DFT results

| compound | space group | experiment | method | volume [Å³/atom] |
|---|---|---|---|---|
| CuBO2 | I-42d, no. 122 | - | HSE06 | 8.0 |
| palladium aluminum germanide (Pd7AlGe2) | I4/mmm, no. 139 | - | r2SCAN+D3(BJ)-ATM | 15.5 |
| tantalum iridium ruthenium silicide (Ta2Ir5RuSi4) | I4/mmm, no. 139 | - | OFR2 | 13.7 |
| Ti4Fe2Ir4Pd2Zn3Ga | Fmm2, no. 42 | - | PBEsol | 13.5 |
| Au3Cu intermetallic | P63/mmc, no. 194 | Au3Cu (Pm-3m): volume = 15.76 Å³/atom (diffraction) | SevenNet-l3i5 (machine-learned potential) | 16.7 |
| La4Cu8As5P | C2 | - | PET-OMat-S (machine-learned potential) | 19.3 |
| yttrium zirconium antimonide (YZrSb) | I4/mmm, no. 139 | - | PET-OMat-S (machine-learned potential) | 25.4 |
| barium strontium nickel hydride (Ba3SrNi2H8) | Amm2, no. 38 | - | r2SCAN | 16.4 |
| MoW2Mn6Si3 | C2/m | - | PBEsol | 11.8 |
| Ag8Sn intermetallic | I4/mmm, no. 139 | - | PET-OMat-S (machine-learned potential) | 18.5 |
| MgSnGeO3 | Cm | - | r2SCAN | 15.8 |
| orthorhombic vanadia | Pmmn, no. 59 | volume = 12.80 Å³/atom (292 K, diffraction) | PBEsol | 12.7 |